DFT results

rock-salt TiC (space group Fm-3m) was studied in PET-MAD (a learned potential that was trained on r2SCAN), at its own relaxed structure and not DFT's, where its volume equals 10.2 Å³ per atom. As measured, it has a volume of 10.13 Å³/atom (diffraction).
LiSn$_{2}$As$_{2}$ (space group R-3m, rhombohedral) was studied in PBE+D3, where its volume equals 22.5 Å³ per atom.
Within LDA, Ga$_{4}$SnS$_{7}$ (space group Pc, monoclinic) is found to have a volume of 21.8 Å³ per atom. As measured, it has a volume of 22.91 Å³/atom (293 K, diffraction).
Within r2SCAN+D3, Cs2HfF6 (space group P-3m1) is found to have a volume of 19.2 Å³ per atom. Experiment gives it a volume of 19.65 Å³/atom (diffraction).
inverse spinel nickel ferrite (space group Imma, orthorhombic) was studied in r2SCAN+rVV10, where its volume equals 10.1 Å³ per atom.
sodium peroxide (Na$_{2}$O$_{2}$) (space group P-62m, hexagonal) was studied in r2SCAN, where its volume equals 12.0 Å³ per atom. Measurements on it find a volume of 12.40 Å³/atom (diffraction).
Bi$_{7}$O$_{5}$F$_{11}$ (space group C2, monoclinic) was studied in revPBE, where its volume equals 16.4 Å³ per atom. Measurements on Bi7O5F11 (C2) find a volume of 14.85 Å³/atom (293 K, diffraction).
Within r2SCAN+D4, LiCaAlF6 (space group P-31c) is found to have a volume of 11.5 Å³ per atom. Experimentally, it has a volume of 11.63 Å³/atom (diffraction).
A15 Mo3Ga (space group Pm-3n) was studied in r2SCAN, where its volume equals 15.1 Å³ per atom. Experiment gives Mo3Ga (Pm-3n) a volume of 15.05 Å³/atom (35 K, diffraction).
Within r2SCANh, tellurium-I is found to have a volume of 37.4 Å³ per atom. When Te (P3121) is measured, the volume is 33.94 Å³/atom (diffraction).
Within HSE06+D3, YCu2 (space group Imma) is found to have a volume of 16.9 Å³ per atom. In the lab, YCu2 (Imma) shows a volume of 18.07 Å³/atom (diffraction).
zinc-blende beryllium selenide was studied in HSE06, where its volume equals 17.1 Å³ per atom.
FeB-type manganese monoboride was studied in LAK, where its volume equals 8.8 Å³ per atom. In experiments on it, the volume is 8.59 Å³/atom (300 K, diffraction).
chalcopyrite copper iron sulfide was studied in PBEsol, where its volume equals 16.9 Å³ per atom. Measurements on CuFeS2 (I-42d) find a volume of 18.22 Å³/atom (diffraction).
HgIn2S4 (space group Fd-3m) was studied in r2SCAN+D3, where its volume equals 23.1 Å³ per atom. Experimentally, HgIn2S4 (Fd-3m) has a volume of 22.57 Å³/atom (diffraction).
fluorite-type strontium chloride was studied in MACE-MPA-0 (a learned potential that was trained on PBE), at its own relaxed structure and not DFT's, where its volume equals 28.9 Å³ per atom. In the lab, it shows a volume of 28.23 Å³/atom (diffraction).